[r2SCAN] Sc2MnNi2Sn [P-3m1]: density of states within about 0.2 eV of the Fermi level = 0.499 states/eV per atom, spin polarisation near the Fermi level = 13.34 %, largest spin moment on one atom = 4.122 μB
[BEEF-vdW] LaPdInGa₂ [I4̄m2], using the LaPdHgGa₂ cell parameters: density of states within about 0.2 eV of the Fermi level = 0.441 states/eV per atom
[HSE06@PBE] LiBaAs [P6̄m2]: computed smallest direct gap = 1.231 eV
[HSE03] Cu₂ZnGeSe₂S₂ [C2]: computed band gap = 1.08 eV [measured: Cu2ZnGeSe2S2 (alloy, I-4): band gap = 1.69 eV (film, external quantum efficiency edge)]
[r2SCAN] VAuGa [P6̄2m] (remark: not the ground state): formation energy = -0.14 eV per atom
[PET-OMAD-S (machine-learned potential)] Ru2PtNi [Pmmm] (remark: without LO-TO splitting): highest zone-center phonon frequency = 230 cm⁻¹
[TASK] In₄B₂N₄AsP [Cm] (remark: doubtful: the gap is so narrow that the bands may be inverted): hole mass (harmonic mean over directions) = 0.112 m_e
[PBEsol+DMFT] Si₃MoRu₂ [P4/mmm]: computed band gap = 0.00 eV
[PBEsol] Ta₂NiIrPt₂Zn₂ [C222], -1.6% (001) biaxial strain: volume = 14.2 Å³ per atom
[HSE06] LaSc₅O₉ [Cm] (remark: doubtful: the cell and its end members may not have kept one structure): energy of mixing from Sc2O3 and La2O3 in the C2/m structure = 52.41 meV/atom
[HSE06+D3(BJ)] HfZrTiS₆ [Cm], [010] axis strained uniaxially by -1.2%: computed smallest direct gap = 1.326 eV
[HSE06] Sr2ZnO3 [Pnma] (remark: without LO-TO splitting): highest zone-center phonon frequency = 533 cm⁻¹
[HSE06] Rb₄PI [R3̄m]: bulk modulus = 8 GPa
[revPBE0] Na₂La₄Ta₂S₁₁O [P1], pressure: 1.5 GPa: computed band gap = 2.97 eV
[DD-RSH-CAM] Mg3HgS4 [P-43m], at 4 GPa: computed band gap = 3.79 eV
[PBEsol] Ag₂Cu₃ [C2/m], using the Pd₂Cu₃ cell parameters: electron-phonon coupling constant λ = 0.124, electrons' mean free path at 300 K = 43.08 nm
[PET-OMAD-S+D3(BJ) (machine-learned potential)] In₂GaAl₃P₆ [P4̄m2]: elastic constant C44 = 47.29 GPa, Poisson's ratio (Hill average) = 0.305, Vickers hardness (empirical estimate) = 5.495 GPa, longitudinal speed of sound in a polycrystal = 5.942 km/s, transverse speed of sound in a polycrystal = 3.149 km/s, elastic Debye temperature = 377.7 K
[r2SCAN] Sr₂CuIn₃ [Cm]: electron-phonon coupling constant λ = 0.623, electrons' mean free path at 300 K = 4.716 nm
[r2SCAN-L] LiAlC₂O₆ [R3̄] (remark: doubtful): hole mass (harmonic mean over directions) = 3.525 m_e
[HSE06] LuFCl₂ [C2/c], pressure: 12 GPa: computed band gap = 6.35 eV
[MVS] LiBiF₆ [P312]: mean electron effective mass = 1.10 electron masses
[r2SCAN-L] BaCa₂PSb [P4mm]: volume = 37.7 Å³ per atom
[HSE06] In₄AlP₄As [Imm2]: formation energy = -0.40 eV per atom
[PBEsol] ε-Cu₃Sn [Pmmn], -0.8% (001) biaxial strain (remark: without LO-TO splitting): highest zone-center phonon frequency = 230 cm⁻¹
[PBEsol] Rb₂TaSBr₅ [I4mm]: computed band gap = 1.60 eV
[PET-OMAD-S (machine-learned potential)] TaMoRu₃Pt₃ [P6̄m2]: elastic constant C44 = 129.4 GPa, Poisson's ratio (Hill average) = 0.299, longitudinal speed of sound in a polycrystal = 5.324 km/s, transverse speed of sound in a polycrystal = 2.851 km/s, elastic Debye temperature = 389.0 K
[MACE-MPA-0 (machine-learned potential)] Mg4IrNiIn2 [P-6m2]: bulk modulus = 68 GPa
[r2SCAN] Mg₄ZnCdO₆ [C2/m]: hole mass (harmonic mean over directions) = 1.066 m_e, highest zone-centre vibration of the computed cell = 627.3 cm⁻¹, energy of mixing from Mg2CdO3 and Mg2ZnO3 in the P-3m1 structure = 19.98 meV/atom
[MACE-MPA-0 (machine-learned potential)] In₃AlSb₂As₂ [R3m], biaxially strained by +2.4% in the (0001) plane, cell otherwise fixed: energy relative to the unstrained cell = 11.36 meV/atom, mean in-plane stress, positive in tension = 2.337 GPa
[PBEsol] Mg2CdHg4Te7 [R3m]: shear modulus (Hill average) = 13.03 GPa, Young's modulus (Hill average) = 35.26 GPa, elastic constant C11 = 62.34 GPa, elastic constant C12 = 32.11 GPa, elastic constant C13 = 26.88 GPa, elastic constant C33 = 62.78 GPa
[HSE06] Ga₃PAs₂ [Imm2]: computed smallest direct gap = 1.821 eV
[LDA] PbSn₄SeTe₄ [I4mm], +1% (100) biaxial strain: computed band gap = 0.00 eV